Calculated properties

r²SCAN+rVV10 gives SnHF3 [P21/c] an average Bader charge of Sn of 1.62 e, an average Bader charge of H of 0.75 e and an average Bader charge of F of -0.79 e.
HSE gives Ho3GaS6 [Cmc21] (remark: 4f levels left out) a calculated energy band gap of 3.1 eV. Experiment gives it a band gap of 3.03 eV (powder, optical absorption edge).